[MACE-MPA-0 (machine-learned potential)] CaLaPdZn [F-43m]: shear modulus (Hill average) = 18.97 GPa, Young's modulus (Hill average) = 50.15 GPa, elastic constant C11 = 73.33 GPa, elastic constant C12 = 33.66 GPa, elastic constant C44 = 18.42 GPa, Poisson's ratio (Hill average) = 0.322
[r2SCAN meta-GGA] In2AlP2As [I-4m2, No. 119], at 3 GPa: lowest optical phonon at the zone centre (negative if imaginary) = 55.42 cm⁻¹, mean lattice thermal conductivity at 300 K = 22.41 W/(m K), lattice thermal conductivity across the c axis at 300 K = 26.02 W/(m K), mean lattice thermal conductivity at 300 K with a single isotope of each element = 22.45 W/(m K)
[r2SCAN meta-GGA] K2HfBrI5 [I4mm, No. 107] (remark: without LO-TO splitting): highest zone-center phonon = 197 cm-1
[DFT (PBEsol)] Mn3FeAl4 [P4/mmm, No. 123] (remark: without LO-TO splitting): highest zone-center phonon = 366 cm-1
[DFT (PBEsol)] SrInF5 [P-1, No. 2] (remark: without LO-TO splitting): highest zone-center phonon = 483 cm-1
[rev-vdW-DF2] PSCl [P3m1]: lowest optical phonon at the zone centre (negative if imaginary) = 92.00 cm⁻¹
[HSE06 hybrid DFT] L12 zirconium trialuminide: density of states within about 0.2 eV of the Fermi level = 0.463 states/eV per atom, mean Fermi velocity = 7.238 10⁵ m/s
[PET-MAD-S 1.6 (machine-learned potential)] Sr2Li2HfSe5 [C2/m, No. 12]: bulk modulus = 41 GPa
[PET-OMat-S (machine-learned potential)] Cs3F2Br [P-3m1, No. 164], -4.5% biaxial strain in the (10-10) plane: volume = 33.2 Å³/atom
[r2SCAN meta-GGA] SnPb3STe3 [Pmm2, No. 25] (remark: without LO-TO splitting): highest zone-center phonon = 212 cm-1
[DFT (PBEsol)] NbOBr2I [C2/m, No. 12] (remark: doubtful: it includes the strain energy of another functional's geometry): formation energy = -1.46 eV/atom
[r2SCAN meta-GGA] La2NbAsO8 [I-4m2, No. 119]: volume = 15.8 Å³/atom
[N12-SX] V2CAsP [P2/m, No. 10]: density of states within about 0.4 eV of the Fermi level = 0.325 states/eV per atom
[DFT (PBEsol)] Ti2NbMoN2 [Imm2, No. 44]: longitudinal speed of sound in a polycrystal = 6.477 km/s, transverse speed of sound in a polycrystal = 3.245 km/s, elastic Debye temperature = 466.7 K
[r2SCAN meta-GGA] AlSiP [P3m1, No. 156], -4.5% biaxial strain in the (0001) plane: lattice constant a = 3.686 Å, lattice constant c = 9.731 Å, density = 2.496 g/cm³, mean distance to the nearest neighbour = 2.295 Å, shortest distance from Si to its first shell of neighbours = 2.271 Å, longest distance from Si to its first shell of neighbours = 2.470 Å
[HSE06 hybrid DFT] SnGe3 [R-3m], +2% uniaxial strain along [11-20]: volume = 26.2 Å³/atom
[LAK] ZnSnF6 (zinc hexafluorostannate) [Fm-3m, No. 225]: volume = 15.9 Å³/atom [experimental value: ZnSnF6 (R-3): volume = 13.55 Å³/atom (diffraction)]
[DFT (PBEsol)] Na3UO4 [I4/mmm, No. 139]: largest spin moment on one atom = 0.776 μB
[DFT (PBEsol)] Cd2SiTe4 [I-42m, No. 121]: static dielectric constant = 11.5
[HSE06 hybrid DFT] BaAlZn2Ga2 [P-3m1], on the lattice of BaMgZn2Ga2: density of states within about 0.2 eV of the Fermi level = 0.428 states/eV per atom
[MACE-MPA-0 (machine-learned potential)] BeGeP2 [I-42d, No. 122]: volume = 17.7 Å³/atom
[Stillinger-Weber (force field)] Cd3S2Se [Cmc21, No. 36]: lowest optical phonon at the zone centre (negative if imaginary) = 87.14 cm⁻¹
[r2SCAN meta-GGA] InAl6Sb3As4 [C2/m]: calculated band gap = 0.00 eV
[DFT (PBEsol)] PbPO2Br [I4mm]: hole mass (harmonic mean over directions) = 0.787 m_e
[optB86b-vdW] B2Al4P5As [P3m1]: volume = 18.1 Å³/atom
[r2SCAN meta-GGA] BaMgSbH [P3m1, No. 156]: calculated smallest direct gap = 2.525 eV
[DFT (PBEsol)] ScTlGeI6 [P312, No. 149]: lowest optical phonon at the zone centre (negative if imaginary) = 17.23 cm⁻¹, mean electronic relative permittivity = 6.289, long-wavelength refractive index (mean over directions) = 2.508
[MS1] PdCu4Sn [F-43m]: formation energy = -0.09 eV/atom
[PBEsol+DMFT] CoNi2Pd [R-3m]: largest lasting moment of a d shell in the paramagnet = 1.314 μB, largest instantaneous moment of a d shell = 1.791 μB, mass enhancement of the quasiparticles = 2.913
[HSE06 hybrid DFT] Ba6NaCd2In3 [Immm, No. 71], +1% biaxial strain in the (010) plane: calculated band gap = 0.00 eV
[r2SCAN meta-GGA] Zr2Ti2Ru [R-3m, No. 166] (remark: without LO-TO splitting): highest zone-center phonon = 245 cm-1
[HSE12s] Na3HgF6 [R3, No. 146] (remark: doubtful: a missing or small moment may come from starting with too little spin, or none): calculated band gap = 0.00 eV